Calculations on Ba2LaSbO6 (R-3, No. 148) with HSE06 hybrid DFT yield a calculated bandgap energy of 5.49 eV.
With HSE06 hybrid DFT, we obtain for AgInCl4 (C2/m, No. 12) (biaxially strained by +1.5% in the (100) plane) a calculated bandgap energy of 2.64 eV.
Calculations on ordered LiGaSe1.5S0.5 (Cm, No. 8) (biaxially strained by -1% in the (001) plane) with vdW-DF2 yield a calculated bandgap energy of 0.00 eV.
With AM05, we obtain for rock-salt ScSe a calculated bandgap energy of 0.00 eV.
Calculations on BiP (F-43m, No. 216) with HSE06 hybrid DFT yield a calculated bandgap energy of 0.00 eV.
Calculations on ordered Sn0.5Si0.5O2 (C2, No. 5) (uniaxially strained by -3% along [001]) with HSE06@PBE yield a calculated bandgap energy of 4.66 eV.
Calculations on hP12-WB2 (P = 8 GPa) with GGA-PBEsol yield a calculated bandgap energy of 0.00 eV. Measurements on WB2 (P63/mmc) at ambient pressure find a band gap of 0 eV (metallic, no gap).
With HSE03, we obtain for Mg3SSeTe (P3m1, No. 156) a calculated bandgap energy of 2.06 eV.
Calculations on BaPO3 (I4/mmm, No. 139) with GGA-PBEsol yield a calculated bandgap energy of 1.20 eV.
With HSE06@PBE, we obtain for ZrSi3O8 (C2, No. 5) a calculated bandgap energy of 6.96 eV.
With GGA-PBE, we obtain for YScFe4 (F-43m, No. 216) (biaxially strained by -1.5% in the (001) plane) a calculated bandgap energy of 0.00 eV.
With GGA-PBE, we obtain for V5O12 (C2, No. 5) (keeping the Nb5O12 lattice) a calculated bandgap energy of 0.00 eV.
With HSE06@PBE, we obtain for InAlSb2 (R3m) (at 0.5 GPa) a calculated bandgap energy of 0.86 eV.
With HSE06@PBE, we obtain for ordered Sn2Ge0.5Si0.5O4 (P3m1, No. 156) a calculated bandgap energy of 2.15 eV.
With vdW-DF-C09, we obtain for AgTaP2 (R-3m) a calculated bandgap energy of 0.00 eV.
With GGA-PBE, we obtain for LiMg6GaO8 (P4/mmm) (-1% uniaxial strain along [110]) a calculated bandgap energy of 2.45 eV.